1. InAlO3 (space group Cm): MACE-MPA-0 (machine-learned potential) isotropic shear modulus μ (Hill approximation) 40.69 GPa, VRH Young's modulus 112.4 GPa, highest Γ-point phonon frequency of the simulation cell 748.1 cm^-1, Poisson's ratio (Hill) 0.382, speed of sound (longitudinal, polycrystalline) 6.287 km/s, transverse acoustic velocity v<sub>T</sub> in polycrystalline form 2.750 km/s
2. Au2Bi (space group Fd-3m): revPBE electronic density of states near the Fermi level (within about 0.4 eV) 0.275 states/eV per atom
3. Bi<sub>2</sub>SSe<sub>2</sub> (space group R-3m), two-dimensional structure, 2L: PBE+D3(BJ) nearest-neighbor distance averaged over all atoms 2.874 Å, vertical height h between the lowest and highest atoms 16.26 Å, average interlayer spacing 9.424 Å
4. gamma-aluminum hydride (010) surface, 11.0-Å-thick slab: PBEsol ionization potential (IP) 6.19 eV
5. KNa<sub>2</sub>AuO<sub>2</sub> (space group Pnnm): PBE formation enthalpy -1.08 eV atom⁻¹
6. ZrSnS<sub>4</sub> (space group C2/m): PBE+D3(BJ) unit-cell edge length a 13.02 Å, b-axis lattice constant 3.638 Å, unit-cell parameter c 6.392 Å, crystallographic density D<sub>x</sub> 4.201 g/cm^3, nearest-neighbor distance averaged over all atoms 2.556 Å, interaxial angle β in the conventional cell 118.0 °
7. niobium oxide arsenate (space group P4/nmm), silicon-for-arsenic substitution, 1 out of 4: r²SCAN energy of substitution -2.97 eV
8. Ga4Te3Se (space group P-3m1), Sb substituting for Te (site 3 of 3), 1 in 18: r2SCAN+D3(BJ) theoretical maximum bandgap in the neighbourhood of the Fermi energy 0.451 eV, theoretical gap between the highest occupied and lowest unoccupied levels 0.000 eV
9. Zr<sub>6</sub>CoGa<sub>2</sub> (space group P-62m): PBEsol crystallographic density D<sub>x</sub> 7.192 g/cm^3, nearest-neighbor distance averaged over all atoms 2.732 Å, unit-cell edge length a 7.753 Å, unit-cell parameter c 3.308 Å, mean Ga–neighbor distance (11 nearest neighbors) 2.979 Å
10. TiRuO4 (space group P-421m), neutral Ti-on-Ru antisite, 24-atom cell, from the pure elements: MACE-MPA-0 (machine-learned potential) ΔE<sub>f</sub> -6.20 eV
11. graphite (carbon) (space group P6<sub>3</sub>/mmc), neutral monovacancy (site 2 of 2), supercell size: 36 atoms, reference: pure elements: rVV10 ΔE<sub>f</sub> 7.63 eV
12. Ru<sub>2</sub>CoNi (110) surface (space group Pmmm), 6.3-Å-thick slab: PBEsol WF 5.14 eV
13. Sn<sub>2</sub>Pt<sub>2</sub>Se<sub>5</sub>S<sub>3</sub>, two-dimensional structure: PBE nearest-neighbor distance averaged over all atoms 2.500 Å, vertical height h between the lowest and highest atoms 3.099 Å, unit-cell edge length a 7.475 Å, b-axis lattice constant 12.90 Å, mean S–neighbor distance (3 nearest neighbors) 2.484 Å, mean Se–neighbor distance (3 nearest neighbors) 2.643 Å
14. Ba<sub>2</sub>ZrTiO<sub>6</sub> (space group Fm-3m): LDA formation enthalpy -3.59 eV atom⁻¹
15. GeSnSSe (11-20) surface (space group R3m), 8.0-Å-thick slab: r²SCAN electron affinity χ 3.84 eV
16. Mn2Sb (space group P4/nmm): LDA (remark: not the ground state) electronic density of states near the Fermi level (within about 0.2 eV) 1.234 states/eV per atom, spin polarization near E<sub>F</sub> 6.97 %, maximum site-projected spin moment 2.830 μB; vs experiment: ordered moment = 3.87 μB (Cu2Sb type, for Mn, Mn II site)
17. CoFe (11-20) surface (space group P-6m2), 6.1-Å-thick slab: r²SCAN (remark: doubtful) WF 4.45 eV
18. Si<sub>2</sub>CGe (space group P3m1), neutral missing germanium atom (site 3 of 3), calculated in a cell of 36 atoms: GFN1-xTB (tight binding) electronic density of states near the Fermi level (within about 0.4 eV) 0.120 states/eV per atom
19. Al2AsP (space group Pmc21), (010) surface, 13.6 Å film: PBE+D3(BJ) electron affinity χ 3.87 eV
20. hafnium nitride (space group I4/mmm), with -1% equibiaxial strain applied parallel to (001): PBEsol electronic density of states near the Fermi level (within about 0.4 eV) 0.284 states/eV per atom
21. alpha-gallium (010) surface, 3.9-Å-thick slab: CHGNet 0.3.0 (machine-learned potential) γ<sub>surf</sub> 0.31 J/m²; vs experiment: Ga (Cmce): mean surface energy = 0.77 J/m² (293 K)
22. HfSiO4 (space group Cmmm): PBE mean atomic volume 10.4 A^3/atom; vs experiment: HfSiO4 (I41/amd): volume = 10.73 Å³/atom (diffraction)
23. Ca<sub>2</sub>Mn<sub>3</sub>O<sub>8</sub> (space group C2/m): AM05 maximum site-projected spin moment 2.745 μB; vs experiment: ordered moment = 2.5 μB (for Mn, 4 K, neutron powder diffraction)
24. In<sub>4</sub>Al<sub>2</sub>B<sub>2</sub>Sb<sub>7</sub>As (space group Amm2): r²SCAN crystallographic density D<sub>x</sub> 5.385 g/cm^3, nearest-neighbor distance averaged over all atoms 2.484 Å, unit-cell edge length a 8.563 Å, b-axis lattice constant 8.498 Å, unit-cell parameter c 12.39 Å, nearest-neighbor distance averaged over Sb atoms 2.408 Å
25. Al5PAs3Sb (space group R3m): LDA (remark: doubtful: the gap is so narrow that the bands may be inverted) harmonic mean of the directional hole effective masses 0.276 m0
26. CoNiAl<sub>3</sub> (space group R3m), zinc-for-nickel substitution, 25% Zn doping: PBEsol electronic density of states near the Fermi level (within about 0.4 eV) 0.727 states/eV per atom, spin polarization near E<sub>F</sub> -25.56 %, maximum site-projected spin moment 1.122 μB
27. GaAl<sub>2</sub>P<sub>3</sub> (space group P3m1), neutral missing aluminum atom (site 1 of 2), supercell size: 24 atoms, reference: pure elements: PBEsol ΔE<sub>f</sub> 4.87 eV
28. AuAgAl (11-20) surface (space group R3m), 4.4-Å-thick slab: r2SCAN+rVV10 electronic density of states near the Fermi level (within about 0.2 eV) 0.488 states/eV per atom
29. HfNiSi<sub>2</sub> (space group Pmn2<sub>1</sub>): PBEsol unit-cell edge length a 3.830 Å, b-axis lattice constant 5.616 Å, unit-cell parameter c 5.128 Å
30. SnSiO<sub>4</sub> (110) surface (space group C222<sub>1</sub>), 5.1-Å-thick slab: LDA electron affinity χ 5.89 eV
31. Ta<sub>3</sub>Ti (110) surface (space group Fm-3m), 9.3-Å-thick slab: r²SCAN WF 4.77 eV
32. ZrTi<sub>3</sub>N<sub>4</sub> (space group Pm-3m), molybdenum-for-zirconium substitution, 1 out of 4: PBEsol energy of substitution 2.48 eV